Calculated properties

compound, symmetry, case, measured, method, remark, result
CoIn2, I4/mmm, -, -, RPBE, -, net spin moment 0.28 Bohr magnetons per atom
NaSr2O6Br, Fm-3m, -, -, MACE-MPA-0 (machine-learned potential), -, polycrystalline longitudinal sound velocity 5.742 km/s; vt (polycrystal) 3.231 km/s; Debye temperature from elastic constants 457.5 K
stishovite (SiO2), P42/mnm, -, "optical gap = 8.75 eV (single crystal, 290 K, optical absorption threshold)", GW (G₀W₀@PBE), -, computed minimum direct energy gap 7.503 eV
WS₂, -, "atomically thin sheet, +3% biaxial strain in its plane", -, PBEsol, -, avg. NN distance rNN 2.419 Å; out-of-plane distance between the outermost atoms 3.415 Å; shortest W–X distance (X in the first shell) 2.395 Å; longest center-to-vertex distance in the W coordination polyhedron 2.813 Å
Pd₂CoNi, No. 156, -, -, EAM (force field), -, incompressibility 167 GPa
BaTeF₆, No. 43, +1% uniaxial strain along [010], -, optB88-vdW, doubtful, hole effective mass (harmonic mean over directions) 6.449 m0
Cs₂LiYCl₆, No. 225, at 4 GPa, Cs2LiYCl6 (Fm-3m) at ambient pressure: volume = 28.82 Å³/atom (diffraction), PBEsol, -, mean atomic volume 24.6 Å³/atom
In₅AlN₆, No. 8, at 7.5 GPa, -, PBEsol, -, mean atomic volume 13.9 Å³/atom